First-principles data

With PBEsol, we obtain for forsterite (Mg₂SiO₄) (remark: without LO-TO splitting) a highest Γ-point phonon frequency of 965 cm^-1. Experimentally, it has a highest zone-centre phonon of 975 cm⁻¹ (293 K, polarized Raman spectroscopy).

With PET-OMat-S (machine-learned potential), we obtain for ordered Mg₀.₅Cd₀.₅S (space group R3m, rhombohedral) (-2% (0001) biaxial strain) a strain energy per atom of 5.834 meV atom⁻¹ and a mean biaxial stress (tension positive) of -1.955 GPa.

With PBEsol, we obtain for Ta₂NbPC₂ (space group Pm, monoclinic) an E_form of -0.2 eV per atom.

With r²SCAN+rVV10, we obtain for ordered Sb₂Se₀.₅Te₂.₅ (space group Cm, monoclinic) a cell volume per atom of 33 Å³ per atom.

With HSE06@PBE, we obtain for ordered Cs₀.₅Rb₀.₅SrI₃ (space group P4/mmm, tetragonal) (under an applied pressure of 2 GPa) a calculated band gap Eg of 4.5 eV.

With CHGNet 0.3.0 (machine-learned potential), we obtain for Li₂FeO₂ (space group P3̄m1, trigonal) a C11 of 105.5 GPa, a C12 of 79.91 GPa, a C13 of 47.04 GPa, a C33 of 112.2 GPa and a C44 of 10.21 GPa.

Calculations on ordered Hf₀.₅Zr₀.₅GeO₄ (space group I4̄, tetragonal) (-1% (001) biaxial strain) with SevenNet-0 (machine-learned potential) yield a cell volume per atom of 11 Å³ per atom.

With PBEsol, we obtain for SnZrO₃ (space group R3m, rhombohedral) (+0.5% (0001) biaxial strain) a static relative permittivity of 26.

With rSCAN, we obtain for Ga₃NPAs (space group Imm2, orthorhombic) a calculated minimum direct energy gap of 0.230 eV.

Calculations on ordered Ta₀.₅Nb₀.₅N (space group Imm2, orthorhombic) with PBE yield a cell volume per atom of 11 Å³ per atom.

Calculations on ThCr2Si2-type LaCo₂P₂ with MACE-MPA-0 (machine-learned potential) yield a cell volume per atom of 16 Å³ per atom.

Calculations on ZrSnS₂Se₂ (space group P3m1, trigonal) (under uniaxial strain of -2% in the [11̄00] direction) with LDA yield a strain energy per atom of 3.574 meV atom⁻¹ and a uniaxial stress (tension positive) of -2.526 GPa.

With PET-OMat-S (machine-learned potential), we obtain for RbKHo2S4 (space group C2/m) a bulk modulus K of 44 GPa.

With AM05, we obtain for ordered Zr₀.₅Ti₀.₅NbN₂ (space group C2/m, monoclinic) a calculated band gap Eg of 0.0 eV.

Calculations on hcp Co (space group P6₃/mmc, hexagonal) (-2% (0001) biaxial strain) with PBEsol yield an electronic DOS in a window of about ±0.2 eV centered on the Fermi energy of 0.875 states/eV per atom, a spin polarisation in the vicinity of the Fermi level of -61.95 %, a maximum local spin moment of 1.544 μB and a mean biaxial stress (tension positive) of -11.43 GPa. When unstrained Co (P63/mmc) is measured, the ordered moment is 1.71 μB (powder, for Co).

With PBE+U, we obtain for Tl2Cr3VO8 (space group R-3m) a lattice parameter a of 6.341 angstrom and a c lattice constant of 15.68 angstrom.

With SevenNet-l3i5 (machine-learned potential), we obtain for BaRhAgAs2 (space group I-4m2) (+3% biaxial strain in the (001) plane, other dimensions held) a strain energy per atom of 18.11 meV atom⁻¹ and a mean biaxial stress (tension positive) of 4.021 GPa.

Calculations on a two-dimensional (2D) nanosheet of Hf₂PtS₅Se with PBEsol (remark: doubtful) yield a VBM depth below vacuum of 6.0 eV.

Calculations on ordered Sn₀.₅Ge₀.₂₅Si₀.₂₅ (space group P3m1, trigonal) with LDA yield an E_form of 0.1 eV per atom.

With LDA, we obtain for ordered Ge₀.₅Si₀.₅O₂ (space group F4̄3m, cubic) a calculated minimum direct energy gap of 4.794 eV.

With PBE, we obtain for Cd2STe (space group P3m1) an E_form of -0.5 eV per atom.

With SevenNet-0 (machine-learned potential), we obtain for cubic PbTiO₃ a cell volume per atom of 13 Å³ per atom. In the lab, PbTiO3 (P4mm) shows a volume of 12.62 Å³/atom (298 K, diffraction).

With revPBE, we obtain for ordered Hf₀.₇₅Zr₀.₂₅S₂ (space group Pmm2, orthorhombic) an electron band mass of 0.48 m_e.

Calculations on NaAgIn2S4 (space group C2/m) with PET-MAD-S 1.6+D3(BJ) (machine-learned potential) yield a min. optical phonon freq. at Γ (imag. as negative) of 32.01 cm^-1.